Computed values

Task: estimate the r2SCAN+D3 result for CdSmCsSe₃ (Cmcm).
Answer: cell volume per atom 32.0 Å3/atom
In experiments on it, the volume is 31.66 Å³/atom (153 K, diffraction).

Q: What does r2SCANh give for sodium beta-alumina (NaAl₁₁O₁₇) (P6₃/mmc)?
A: The cell volume per atom is 10.5 Å3/atom.
As measured, it has a volume of 10.53 Å³/atom (diffraction).

Q: What does optB86b-vdW give for ZnNa₂Ge₂Se₆ (I4/mcm)?
A: The cell volume per atom is 25.8 Å3/atom.
As measured, it has a volume of 25.62 Å³/atom (293 K, diffraction).

Task: estimate the optB88-vdW result for SrTa2O6 (Pnma).
Answer: cell volume per atom 13.3 Å3/atom
When it is measured, the volume is 13.12 Å³/atom (diffraction).

Q: What does vdW-DF2 give for skutterudite iridium triarsenide?
A: The cell volume per atom is 21.9 Å3/atom.
Measurements on it find a volume of 18.97 Å³/atom (diffraction).

Task: estimate the rVV10 result for barium copper sulfur fluoride (BaCuSF) (P4/nmm).
Answer: cell volume per atom 19.4 Å3/atom

Q: What does r²SCAN give for claudetite (arsenic(III) oxide) (P2₁/c)?
A: The cell volume per atom is 16.3 Å3/atom.
In the lab, it shows a volume of 15.41 Å³/atom (diffraction).

Task: estimate the vdW-DF3-opt2 result for monoclinic lithium metaborate.
Answer: cell volume per atom 9.2 Å3/atom
Experimentally, it has a volume of 9.26 Å³/atom (diffraction).

Task: estimate the PBE+U result for ErFeO3 (Pnma).
Answer: cell volume per atom 11.4 Å3/atom
Measurements on ErFeO3 (Pnma) find a volume of 11.15 Å³/atom (diffraction).

Q: What does rev-vdW-DF2 give for defect chalcopyrite mercury indium selenide?
A: The cell volume per atom is 29.0 Å3/atom.
As measured, it has a volume of 28.00 Å³/atom (diffraction).

Task: estimate the BEEF-vdW result for B2 RuTi (Pm-3m).
Answer: cell volume per atom 14.7 Å3/atom
In the lab, it shows a volume of 14.47 Å³/atom (diffraction).

Task: estimate the revPBE+D3 result for ruthenium(IV) oxide (RuO₂) (Pa-3).
Answer: cell volume per atom 9.5 Å3/atom
As measured, RuO2 (P42/mnm) has a volume of 10.45 Å³/atom (diffraction).

Q: What does PBE+D3 give for celestine (strontium sulfate)?
A: The cell volume per atom is 13.0 Å3/atom.
As measured, it has a volume of 12.79 Å³/atom (diffraction).

Q: What does PBE+D3 give for B2 RuSc?
A: The cell volume per atom is 15.9 Å3/atom.
As measured, it has a volume of 16.43 Å³/atom (diffraction).

Task: estimate the PBE+D3 result for Li₂WO₆Te (P2₁/c).
Answer: cell volume per atom 12.1 Å3/atom
As measured, Li2WO6Te (P21/c) has a volume of 12.21 Å³/atom (293 K, diffraction).

Q: What does revPBE give for Sn₃ZnCs₂Se₈ (P2₁2₁2₁) (remark: it relaxed far from the starting structure)?
A: The cell volume per atom is 41.7 Å3/atom.
Measurements on it find a volume of 32.44 Å³/atom (293 K, diffraction).